Simulation summary

CdZnTe2 (space group P-4m2), +1.6% uniaxial strain along [001] / Stillinger-Weber (force field) / volume 31 Å³/atom
rhombohedral cadmium germanium phosphide (CdGeP2) (space group R3m), -1.5% isotropic strain within the (0001) plane / PET-OMat-S (machine-learned potential) / volume 23 Å³/atom; vs experiment: unstrained CdGeP2 (I-42d): volume 22.15 Å³/atom (diffraction)
orthorhombic Sn2GePb (space group Pmm2) / PET-MAD-S 1.6 (machine-learned potential) / volume 34 Å³/atom
trigonal CSi5 (space group P-3m1) / MACE-MPA-0 (machine-learned potential) / volume 17 Å³/atom